Crystal & Space group & System & lab value & Method & Result \\
\hline
NiAs-type MnSe & P63/mmc & - & MnSe (F-43m): band gap 3.4 eV (film) & HSE & calculated smallest direct gap 2.494 eV; largest atomic spin magnetic moment 4.404 Bohr magnetons \\
SSeZr & No. 156 & - & - & HSE & calculated smallest direct gap 2.030 eV \\
Ca2ZrTiO6 & P4/mmm & - & - & GGA-PBEsol & calculated smallest direct gap 2.486 eV \\
CdSSeZn & No. 156 & at 4 GPa & Cd0.5Zn0.5S0.5Se0.5 (wurtzite, P63mc): band gap 2.45 eV (film, 300 K, optical transmission) & HSE06@PBE & calculated smallest direct gap 1.651 eV \\
BaCu2O2 & I41/amd & - & - & DFT-LDA & calculated smallest direct gap 1.364 eV \\
Ga2In2SSe3 & No. 156 & - & - & HSEsol & calculated smallest direct gap 1.293 eV \\
S5SeW3 & - & nanosheet, +1.5% uniaxial strain along a shortest lattice vector & - & HSE06@PBE & calculated smallest direct gap 2.244 eV \\
Cd2HgS2Se & No. 156 & at 1.5 GPa & - & HSE06@PBE & calculated smallest direct gap 0.996 eV \\
calcium cadmium phosphide CaCd2P2 & No. 164 & -1.6% uniaxial strain along [11-20] & unstrained CaCd2P2 (P-3m1): band gap 1.58 eV (powder, photoluminescence) & HSE06@PBE & calculated smallest direct gap 1.645 eV \\
indium(I) chloride & No. 63 & -1.2% uniaxial strain along [010] & - & DFT-LDA & calculated smallest direct gap 1.079 eV \\
β-gallium selenide & - & - & smallest direct gap 1.97 eV (powder, diffuse reflectance) & HSE06@PBE & calculated smallest direct gap 1.599 eV \\
indium aluminum arsenide In2AlAs3 & No. 156 & - & - & PBE0 & calculated smallest direct gap 1.366 eV \\
Rb4S4Se & No. 215 & +3% shear strain between [110] and [001] & - & HSE06@PBE & calculated smallest direct gap 1.869 eV \\
BGa2InN4 & No. 156 & on the lattice of InAl2BN4 & - & B3LYP & calculated smallest direct gap 2.746 eV \\
hafnium titanium oxide Hf2TiO6 & No. 164 & - & - & GGA-PBEsol & calculated smallest direct gap 1.992 eV \\
Cd3Ga2SnO8 & Cm & +1.2% biaxial strain in the (001) plane & - & PBE+D3(BJ) & calculated smallest direct gap 0.589 eV \\
Cu2O & Pn-3m & +3% uniaxial strain along [111], other dimensions held & unstrained Cu2O (cuprite, Pn-3m): band gap 2.1 eV & HSE06+D3(BJ) & calculated smallest direct gap 1.982 eV \\
Zn2SnGeO6 & R3 & - & - & mBJ & calculated smallest direct gap 3.894 eV \\
lanthanum yttrium oxide La4Y2O9 & No. 146 & - & - & HSE & calculated smallest direct gap 5.616 eV \\
HfSiC2 & P63mc & +1.5% biaxial strain in the (0001) plane, other dimensions held & - & DFT-LDA & calculated smallest direct gap 1.013 eV \\
barium strontium zirconium oxide BaSrZr2O6 & No. 25 & +3% uniaxial strain along [001], other dimensions held & - & PBEsol0 & calculated smallest direct gap 5.950 eV \\
tin platinum selenide Sn3PtSe8 & No. 12 & - & - & rev-vdW-DF2 & calculated smallest direct gap 0.746 eV \\
rhombohedral KNbO3 & R3m & - & - & GW (G₀W₀@LDA) & calculated smallest direct gap 4.506 eV \\
strontium calcium zirconium oxide Sr2CaZr3O9 & No. 123 & at 4.5 GPa & - & LAK & calculated smallest direct gap 4.415 eV \\